Simulation summary

At the GGA-PBEsol level, Cd2SO [P4/mmm] shows a mean atomic volume of 16.4 Å³ per atom.

According to GFN1-xTB (tight binding), Si2CGe [Pmn2_1] (-0.75% biaxial strain in the (001) plane) (remark: doubtful: it relaxed to a cell whose proportions differ from the given one's by over 8%) has a mean atomic volume of 16.1 Å³ per atom.

According to optB88-vdW, CsCl-type RuSi (-1% biaxial strain in the (001) plane) has a mean atomic volume of 12.7 Å³ per atom.

At the GGA-PBE level, SnNbBa2O6 [P4/mmm] shows a mean atomic volume of 15.5 Å³ per atom.

According to GGA-PBE, Na4BaS2Cl2 [P4/mmm] has a mean atomic volume of 30.8 Å³ per atom.

At the PET-MAD-S 1.6 (machine-learned potential) level, CdO [F-43m] shows a mean atomic volume of 16.2 Å³ per atom. As measured, CdO (Fm-3m) has a volume of 12.94 Å³/atom (diffraction).

According to PET-OMat-S (machine-learned potential), Pd2La [P6/mmm] (-2% biaxial strain in the (0001) plane) has a mean atomic volume of 22.5 Å³ per atom.

At the SevenNet-l3i5 (machine-learned potential) level, Ba2HfNbO6 [P4/mmm] shows a mean atomic volume of 14.6 Å³ per atom.